| formula | symmetry | case | expt. | theory | remark | computed lowest direct bandgap [eV] |
|---|---|---|---|---|---|---|
| Sr2GaSbO6 | No. 225 | - | - | hybrid DFT (HSE06) | - | 2.810 |
| PbHfO3 (lead hafnate) | No. 99 | keeping the PbTiO3 lattice | unstrained PbHfO3 (perovskite, Pbam): band gap 3.4 eV (optical measurement) | DFT (PBEsol) | - | 2.533 |
| trigonal tellurium | - | (10-10)-plane biaxial strain: +0.75% | unstrained Te (P3121): band gap 0.34 eV (crystalline Te) | GW (G0W0 from PBE) | - | 0.431 |
| CuGaSiO4 | No. 9 | (001)-plane biaxial strain: -1.5% | - | HSE06+D4 | - | 2.179 |
| Sc2Ge2Se2S3 | No. 156 | (0001)-plane biaxial strain: -0.5% | - | PBEsol0 | - | 1.976 |
| Hf3Si3N8 | No. 146 | - | - | hybrid DFT (HSE06) | - | 3.991 |
| AlGa3N4 | P3m1 | - | AlGa3N4 (alloy, P63mc): band gap 3.95 eV (film, 106 nm, 300 K, spectroscopic ellipsometry) | PBE0@PBE | - | 4.337 |
| matlockite PbFCl | - | (001)-plane biaxial strain: -3% | unstrained PbFCl (P4/nmm): optical gap 4.59 eV (single crystal, transmission edge) | HSE06@PBE | - | 4.537 |
| Bi3InO4Se2 | No. 38 | - | - | DFT-LDA | doubtful: the gap is so narrow that the bands may be crossed or inverted | 0.743 |
| In3P2As | No. 119 | - | - | PBEsol0 | - | 1.253 |
| Sr2Pb2O3S | Fmm2 | -1.6% biaxial strain in the (001) plane | - | HSE06@PBE | - | 1.604 |
| GeSi3 | R3m | - | - | B3PW91 | - | 2.250 |
| ScBN2 | R3m | - | - | DFT (r2SCAN) | - | 2.964 |
| ordered SrHf0.5Zr0.5O3 | No. 123 | - | - | DFT (PBE) | - | 3.552 |
| ordered Sn0.25Ge0.25Si0.5O2 | No. 47 | applied [100]–[001] shear of +0.75% | - | DFT (r2SCAN) | - | 2.493 |
| Al2GeSiO7 | No. 8 | (001)-plane biaxial strain: -1.5% | - | HSE06@PBE | - | 5.613 |
| ordered In0.5Al0.5As0.875Sb0.125 | No. 6 | (001)-plane biaxial strain: +1% | - | HSE06@PBE | - | 0.876 |
| K2TaVO6 | No. 123 | - | - | DFT (PBEsol) | doubtful: the gap is so narrow that the bands may be crossed or inverted | 0.686 |
| SiCO4 | P2 | +1.5% biaxial strain in the (001) plane | - | DFT (PBEsol) | - | 6.305 |
| Sr2SeCl2 | No. 72 | - | - | HSE06@PBE | - | 3.732 |
| AlAsO4 (aluminum arsenate) | No. 152 | - | - | DFT (PBE) | - | 3.902 |
| Zn2C | Fm-3m | - | - | AM05 | doubtful: the gap is so narrow that the bands may be crossed or inverted | 0.030 |
| Pb2ZrTiO6 | I4/m | - | - | r²SCAN0 | - | 4.715 |
| GeSe (germanium selenide) | - | 2D slab, +3% uniaxial strain along the shortest lattice vector, other dimensions fixed | - | hybrid DFT (HSE06) | - | 1.399 |